TaWS2Te2 (P3m1), (0001) in-plane biaxial strain of -2.4% | rev-vdW-DF2 (remark: doubtful: the average over energy may be far from the value at the Fermi level itself, and can even change the other way) | density of electronic states g(E) within roughly 0.4 eV on either side of the Fermi level: 0.525 states/eV per atom
AlBN2 (P3m1) | DFT-LDA | C13: 107.4 GPa | C33: 660.3 GPa | C44: 133.0 GPa | ν (Hill average): 0.244 | empirically predicted hardness H_V: 24.03 GPa | polycrystalline longitudinal elastic wave velocity v_l: 11.71 km/s
ScAlCl6, sheet | SCAN (remark: doubtful) | harmonic mean of the directional hole effective masses: 1.000 m_0
selenium(IV) oxide (Pmc21), at a pressure of 1 GPa | rev-vdW-DF2 (remark: doubtful: it relaxed to a cell whose proportions differ from the given one's by over 8%) | theoretical band gap E_g: 3.48 eV
Sr2FeWO6 (Fm-3m), spins ferromagnetic | BEEF-vdW (remark: doubtful: the cell isn't fully relaxed) | density of electronic states g(E) within roughly 0.4 eV on either side of the Fermi level: 0.215 states/eV per atom | degree of spin polarisation around E_F: -98.51 % | maximum site-projected spin moment: 3.698 μB [experiment: Sr2FeWO6 (P21/c): ordered moment = 3.86 μB (for Fe, 10 K, neutron powder diffraction)]
Co3NiAl2 (Cm) | PBEsol+DMFT | largest paramagnetic-state d-shell local moment at long times: 0.612 μB | largest unscreened (instantaneous) d-shell local moment: 1.528 μB | quasiparticle mass enhancement factor m*/m_b: 1.829
niobium gallium carbide MAX phase | PET-OMat-S (machine-learned potential) | enthalpy of formation: -0.55 eV/atom
Ta3W2Ni (Cmmm) | WC | density of electronic states g(E) within roughly 0.2 eV on either side of the Fermi level: 0.900 states/eV per atom